Task: estimate the DFT (PBEsol) result for beta1-Cu3Al in Fm-3m (+2% uniaxial strain along [001]) (remark: without LO-TO splitting).
Answer: highest-frequency Γ mode without LO–TO splitting 299 1/cm

Q: What does rev-vdW-DF2 give for ordered AlSI<sub>0.5</sub>Br<sub>0.5</sub> in Cm, monoclinic (+3.6% shear, axes [010] and [100]) (remark: without LO-TO splitting)?
A: The highest-frequency Γ mode without LO–TO splitting is 474 1/cm.

Task: estimate the rVV10 result for SnZnTe<sub>2</sub> in R3m, rhombohedral (at 1 GPa) (remark: without LO-TO splitting).
Answer: highest-frequency Γ mode without LO–TO splitting 189 1/cm

Q: What does DFT (PBEsol) give for calcium fluoride in P4<sub>2</sub>/mnm, tetragonal (remark: without LO-TO splitting)?
A: The highest-frequency Γ mode without LO–TO splitting is 428 1/cm.
Experiment gives CaF2 (fluorite, Fm-3m) a highest zone-centre phonon of 320 cm⁻¹ (Raman spectroscopy).

Task: estimate the PET-OMAD-S (machine-learned potential) result for ordered ZrTa<sub>0.5</sub>Nb<sub>0.5</sub>O<sub>4</sub>F in P2, monoclinic (remark: without LO-TO splitting).
Answer: highest-frequency Γ mode without LO–TO splitting 881 1/cm

Q: What does PET-OMAD-S (machine-learned potential) give for V<sub>4</sub>Mo in R-3m, rhombohedral (at 16 GPa) (remark: without LO-TO splitting)?
A: The highest-frequency Γ mode without LO–TO splitting is 295 1/cm.

Q: What does PET-OMat-S (machine-learned potential) give for Ni<sub>4</sub>ZnAs<sub>3</sub> in P-6m2, hexagonal (remark: without LO-TO splitting)?
A: The highest-frequency Γ mode without LO–TO splitting is 296 1/cm.

Q: What does hybrid DFT (HSE06) give for Cs4BeSb2 in R-3m (remark: without LO-TO splitting)?
A: The highest-frequency Γ mode without LO–TO splitting is 704 1/cm.

Q: What does DFT (r2SCAN) give for Ba4CaSe5 in R-3m (remark: without LO-TO splitting)?
A: The highest-frequency Γ mode without LO–TO splitting is 215 1/cm.

Q: What does SevenNet-0 (machine-learned potential) give for Ti<sub>3</sub>C in R-3c, rhombohedral (keeping the Ti<sub>3</sub>O lattice) (remark: without LO-TO splitting)?
A: The highest-frequency Γ mode without LO–TO splitting is 554 1/cm.

Q: What does PET-OMat-S (machine-learned potential) give for ZnSm<sub>2</sub>Y in P4mm, tetragonal (remark: without LO-TO splitting)?
A: The highest-frequency Γ mode without LO–TO splitting is 129 1/cm.

Q: What does optPBE-vdW give for Si<sub>5</sub>Sn in P3m1, trigonal (remark: without LO-TO splitting)?
A: The highest-frequency Γ mode without LO–TO splitting is 475 1/cm.